Calculated properties

| Compound | Symmetry | System | Theory | Bulk modulus [GPa] | measured |
|---|---|---|---|---|---|
| Ba₃AsClBr₂ | P4/mmm | lattice fixed to that of Sr₃AsClBr₂ | DFT-LDA | 65 | - |
| Fe5Pt4Ni | P4/mmm | - | EAM (force field) | 194 | - |
| Ta₂NbGe₃C₆ | P3m1 | - | r2SCAN meta-GGA | 191 | - |
| α-SnSe | Pnma | - | DFT-LDA | 41 | bulk modulus 39.8 GPa (GeS-type orthorhombic (Phase I), powder, 300 K, EOS fit to synchrotron XRD P-V data) |
| Ba₂PbS₃ | P3̄m1 | lattice fixed to that of Ba₂CaS₃ | r2SCAN meta-GGA | 58 | - |
| B2 TiRu | - | - | BEEF-vdW | 211 | - |
| Ca4ZnSe5 | R-3m | - | MACE-MPA-0 (machine-learned potential) | 50 | - |
| Au₂CuPbTe₄ | I4̄2m | - | HSE06 hybrid DFT | 51 | - |
| K₄Zn₄As₂BiSb | I4mm | - | DFT (PBEsol) | 26 | - |
| InGa4P2Bi3 | Imm2 | - | PET-MAD-S 1.6 (machine-learned potential) | 47 | - |
| ZnInGaSe₂Te₂ | C2 | - | r2SCAN meta-GGA | 36 | - |
| Nb₈Al | I4/mmm | lattice fixed to that of Nb₈In | r2SCAN meta-GGA | 146 | - |
| CaFeAs2O6 | R3 | - | PET-OMat-S (machine-learned potential) | 27 | - |
| MgYRh₂Ga₂ | P3̄m1 | - | DFT (PBEsol) | 109 | - |
| Fe₃GeTe₂ (FGT) | P6₃/mmc | - | r2SCAN+rVV10 | 49 | - |
| HfNi₄Au | F4̄3m | - | DFT (PBEsol) | 216 | - |
| CrWRh₁₀ | Cm | - | PET-OMat-S (machine-learned potential) | 250 | - |
| CdCN₂ (cadmium cyanamide) | R3̄m | - | MACE-MPA-0 (machine-learned potential) | 90 | - |
| PdCu2In2 | R-3m | - | PET-OMat-S (machine-learned potential) | 99 | - |
| Be₂CuInTe₄ | I4̄2m | - | SevenNet-l3i5 (machine-learned potential) | 46 | - |
| Y₂Sb | P4/nmm | - | DFT (PBEsol) | 67 | - |
| K₅AuCl₄ | C2/m | - | PET-OMAD-S+D3(BJ) (machine-learned potential) | 22 | - |
| ErRu2GeC | Cmcm | - | PET-OMat-S (machine-learned potential) | 170 | - |
| Y₄Ag₃Hg | P4/mmm | - | PET-MAD-S 1.6 (machine-learned potential) | 65 | - |